First-principles data

G0W0@r²SCAN gives SiO₂ [#36] (start: r²SCAN) a least direct gap by G0W0 from r2SCAN of 9.90 eV and an excess of the least direct gap over the band gap by G0W0 from r2SCAN of 0.02 eV. As measured, SiO2 (P42/mnm) has an optical gap of 8.75 eV (single crystal, 290 K, optical absorption threshold).
GGA-PBE predicts that MoTa₂N₃ [#194] has a formation energy of -0.87 eV/atom.